| compound | symmetry | measured | functional | remark | ΔH_f [eV atom⁻¹] |
|---|---|---|---|---|---|
| Cu4 Pt1 Ta1 | F-43m, no. 216 | - | LDA | - | -0.19 |
| C3 Ge4 Si2 Sn3 | Cm, no. 8 | - | LAK | doubtful: it includes the strain energy of another functional's geometry | 0.43 |
| N3 Nb1 Ru1 Zr1 | P6322, no. 182 | - | PBEsol | - | -0.80 |
| Ca1 H4 K1 Rb1 | I4mm, no. 107 | - | PBEsol+D3(BJ) | - | -0.40 |
| Hg5 Se3 Te2 | Imm2, no. 44 | - | SevenNet-0+D3(BJ) (machine-learned potential) | - | -0.15 |
| Bi2 Ga7 P3 Sb2 | R3m, no. 160 | - | PET-OMAD-S (machine-learned potential) | - | -0.10 |
| As1 Au2 P1 Sr4 | P2/m, no. 10 | - | MS1 | - | -0.92 |
| ZrPt2SSe5 | P3m1 | - | TM | doubtful: it includes the strain energy of another functional's geometry | -0.71 |
| Ag2 Al1 | Cm, no. 8 | - | PBEsol | - | -0.10 |
| Al1 Pt1 | P3m1, no. 156 | Al1 Pt1 (P213): formation enthalpy = -1.036 eV/atom (quoted from the de Boer and Pretorius compilations) | OFR2 | - | -0.57 |
| PdAlTe4 | C2/m | - | r2SCAN | - | -0.33 |
| In5 P3 Sb2 | Imm2, no. 44 | - | PBEsol | - | -0.13 |
| Au1 Cs1 Te2 Zn1 | Cmme, no. 67 | - | rev-vdW-DF2 | - | -0.62 |
| Mo1 Se2 Te6 V3 | P3m1, no. 156 | - | SCAN | doubtful: it includes the strain energy of another functional's geometry | -0.43 |
| chalcopyrite BeSiAs2 | I-42d | - | SOGGA | doubtful: it includes the strain energy of another functional's geometry | -0.17 |
| Al2 As5 Ga2 In1 | Imm2, no. 44 | - | LDA | - | -0.35 |